Simulation summary

We ran PBEsol on BaMgTl2Cl6 in R-3 and found that its lowest optical phonon at the zone centre (negative if imaginary) is 39.70 cm⁻¹, its mean electronic relative permittivity is 3.381, its long-wavelength refractive index (mean over directions) is 1.839 and its birefringence (extraordinary less ordinary index) is -0.058. We ran HISS on Nb2C (diniobium carbide) in P-3m1 and found that its volume is 13.8 Å³ per atom. Measurements on unstrained AgAlO2 (P63/mmc) find a volume of 11.09 Å³/atom (diffraction). When AgAlO2 in P63/mmc (+0.75% uniaxial strain along [1-100]) is calculated with r2SCAN, the volume is 11.0 Å³ per atom. Experiment gives Sb (R-3m) a volume of 30.20 Å³/atom (diffraction). When rhombohedral antimony is calculated with AM05, the volume is 30.2 Å³ per atom. We ran PBEsol on TlPO4 (thallium(III) phosphate) in I-4 and found that its elastic constant C11 is 27.76 GPa, its elastic constant C12 is 14.73 GPa, its elastic constant C13 is 15.67 GPa, its elastic constant C33 is 13.82 GPa and its elastic constant C44 is 8.55 GPa. When Ag2B2SeTe3 in C2 (+3% biaxial strain in the (001) plane) is calculated with PBEsol, the energy relative to the unstrained cell is 9.728 meV/atom and the mean in-plane stress, positive in tension is 2.101 GPa. As measured, Al2O3 (sapphire, R-3c) has a thermal conductivity of 30.3 W/(m K) (single crystal, in the basal plane, 298 K) and a thermal conductivity of 0.4 W/(cm K) (single crystal, along c, 300 K). As measured, Al2O3 (α, R-3c) has a thermal conductivity of 36 W/(m K) (300 K). We ran PBEsol on Al2O3 (alumina) in R-3 and found that its lowest optical phonon at the zone centre (negative if imaginary) is 277.3 cm⁻¹, its mean lattice thermal conductivity at 300 K is 23.43 W/(m K), its lattice thermal conductivity across the c axis at 300 K is 25.83 W/(m K), its lattice thermal conductivity along the c axis at 300 K is 18.65 W/(m K) and its mean lattice thermal conductivity at 300 K with a single isotope of each element is 23.45 W/(m K). When LiBaGaBi2 in I-4m2 is calculated with HSE06 (remark: doubtful: it includes the strain energy of another functional's geometry), the formation energy is -0.65 eV per atom. When Mg6HgO7 in R-3m is calculated with PBEsol, the mean electron effective mass is 0.59 electron masses. We ran r2SCAN on K3In2GaO6 in C2/m and found that its mean distance from the K site to its 2 nearest neighbours is 2.654 Å. When ordered In0.5Ga0.5S0.25Se0.75 in Pm (under biaxial strain of -3% in the (001) plane) is calculated with HSE06+D3(BJ), the computed smallest direct gap is 1.913 eV, the energy relative to the unstrained cell is 15.93 meV/atom and the mean in-plane stress, positive in tension is -3.562 GPa. When Zr2Fe2Sn in Cmmm is calculated with MACE-MPA-0 (machine-learned potential), the bulk modulus is 104 GPa. Experiment gives unstrained CdCN2 (R-3m) a volume of 13.10 Å³/atom (diffraction). When CdCN2 (cadmium cyanamide) in R-3m (under uniaxial strain of -0.75% in the [11-20] direction) is calculated with PET-OMat-S (machine-learned potential), the volume is 13.7 Å³ per atom. When θ-tantalum nitride in P-6m2 (under biaxial strain of -1.5% in the (10-10) plane) is calculated with HSE06 (remark: doubtful), the computed smallest direct gap is 0.528 eV. When ordered Ga0.2Al0.8P in R3m is calculated with r2SCAN, the formation energy is -0.70 eV per atom. We ran SevenNet-0 (machine-learned potential) on ordered Pd3AuZn1.5Cd0.5 in I4mm (remark: doubtful: it relaxed to a cell whose proportions differ from the given one's by over 8%; without LO-TO splitting) and found that its highest zone-center phonon frequency is 178 cm⁻¹. We ran PET-MAD-S 1.6 (machine-learned potential) on LiZrIrSi in F-43m and found that its formation energy is -0.76 eV per atom. When Sr3Ca3CoCu2Al3 in Cm (at 0.5 GPa) is calculated with PBEsol, the density of states within about 0.4 eV of the Fermi level is 0.876 states/eV per atom. When Li2CdGeS2Se2 in C2 is calculated with PBEsol, the lowest optical phonon at the zone centre (negative if imaginary) is 60.96 cm⁻¹, the mean electronic relative permittivity is 5.885 and the long-wavelength refractive index (mean over directions) is 2.426. When Ba3MgO in Pm-3m is calculated with SevenNet-l3i5 (machine-learned potential), the formation energy is -1.05 eV per atom. We ran PET-OMat-S (machine-learned potential) on Sc2ZnO4 in R3m and found that its lowest optical phonon at the zone centre (negative if imaginary) is 91.92 cm⁻¹, its mean lattice thermal conductivity at 300 K is 5.777 W/(m K), its lattice thermal conductivity across the c axis at 300 K is 6.751 W/(m K), its lattice thermal conductivity along the c axis at 300 K is 3.829 W/(m K) and its mean lattice thermal conductivity at 300 K with a single isotope of each element is 5.825 W/(m K). When LiK2BiCl6 in R3 is calculated with PBEsol, the formation energy is -1.61 eV per atom. When Cd6TiO8 in Fm-3m is calculated with LDA+U, the shear modulus (Hill average) is 48.10 GPa, the Young's modulus (Hill average) is 130.1 GPa, the elastic constant C11 is 211.2 GPa, the elastic constant C12 is 114.2 GPa and the elastic constant C44 is 47.84 GPa. We ran PBEsol on Zr3IrAu2Zn3 in P-62m and found that its volume is 17.1 Å³ per atom. When CaCu2SiTe4 in I-42m is calculated with r2SCAN (remark: without LO-TO splitting), the highest zone-center phonon frequency is 353 cm⁻¹. We ran PBEsol on chalcopyrite zinc silicon phosphide in I-42d (under uniaxial strain of +1.6% in the [100] direction) and found that its energy relative to the unstrained cell is 1.498 meV/atom and its uniaxial stress, positive in tension is 1.670 GPa. We ran PBEsol on LuRuZn2 in I4/mmm and found that its density of states within about 0.2 eV of the Fermi level is 0.375 states/eV per atom, its mean Fermi velocity is 6.084 10⁵ m/s, its shear modulus (Hill average) is 43.72 GPa, its Young's modulus (Hill average) is 118.0 GPa, its elastic constant C11 is 168.1 GPa and its elastic constant C12 is 130.8 GPa. We ran HSEsol on MnGa in P2_13 and found that its volume is 15.6 Å³ per atom. When CsRbCdZn2O4 in Cm is calculated with HSE06 (remark: doubtful: the cell and its end members may not have kept one structure), the energy of mixing from Rb2CdZn2O4 and Cs2CdZn2O4 in the C2/m structure is 3.499 meV/atom. When ordered In0.25Ga0.25Al0.5P in Cm is calculated with PBEsol, the formation energy is -0.43 eV per atom. When ordered InAs0.25P0.25Sb0.5 in Cm is calculated with r2SCAN0, the computed smallest direct gap is 1.235 eV. When MgY2F8 in C2/m (+3% uniaxial strain along [010], other dimensions held) is calculated with revPBE0, the computed smallest direct gap is 10.42 eV.